With GGA-PBEsol, we obtain for GeMg2S4 (space group I-42m, no. 121) a cell volume per atom of 24 Å3/atom. With SOGGA, we obtain for Al3P2Sb (space group I-4m2, no. 119) ((001) biaxial strain, ε = -2%) a cell volume per atom of 23 Å3/atom. In experiments on Ag4SrSb2 (R-3m), the volume is 23.19 Å³/atom (295 K, diffraction). Calculations on Ag4SrSb2 (space group R-3m) with GGA-PBEsol yield a cell volume per atom of 22 Å3/atom. With LDA, we obtain for the lithium palladium hydride LiPdH (space group P4/mmm, no. 123) a cell volume per atom of 10 Å3/atom. With HSE06, we obtain for the gold tin antimonide AuSnSb2 (space group Cmmm, no. 65) a cell volume per atom of 26 Å3/atom. Calculations on Be2SeTe (space group I-42d) (+0.75% biaxial strain in the (100) plane) with GGA-PBEsol yield a cell volume per atom of 19 Å3/atom. With HSE06, we obtain for intermetallic Fe3CoNi (space group Cmcm, no. 63) (remark: doubtful: it relaxed to a cell whose proportions differ from the given one's by over 8%) a cell volume per atom of 12 Å3/atom. When unstrained In2Pt (Fm-3m) is measured, the volume is 21.37 Å³/atom (diffraction). With PET-OMAD-S (machine-learned potential), we obtain for fluorite-type In2Pt ((111) biaxial strain, ε = +1.2%) a cell volume per atom of 22 Å3/atom. Calculations on LaLuO3 (space group P63/mmc) with HSE06 yield a cell volume per atom of 16 Å3/atom. With HISS+SOC, we obtain for ZrTi3C4 (space group Pm-3m) a cell volume per atom of 11 Å3/atom. As measured, SrSiO3 (C2/c) has a volume of 14.87 Å³/atom (293 K, diffraction). Calculations on SrSiO3 (space group P212121) with GGA-PBEsol yield a cell volume per atom of 14 Å3/atom. In experiments on unstrained NTa (P-62m), the volume is 11.34 Å³/atom (diffraction). With r2SCAN+D3(BJ)+SOC, we obtain for epsilon-NTa (space group P-62m, no. 189) ((0001) biaxial strain, ε = +1.6%) a cell volume per atom of 12 Å3/atom. With r²SCAN, we obtain for LaN2OTa (space group Pmc2_1, no. 26) a cell volume per atom of 13 Å3/atom. With r²SCAN, we obtain for ordered Sc0.8Ga0.2N (space group Immm, no. 71) a cell volume per atom of 11 Å3/atom. With GGA-PBEsol, we obtain for AsNbP2Ta2 (space group Cc, no. 9) a cell volume per atom of 16 Å3/atom. Calculations on Mg2S2SeZn (space group Cmc2_1, no. 36) with r²SCAN yield a cell volume per atom of 23 Å3/atom.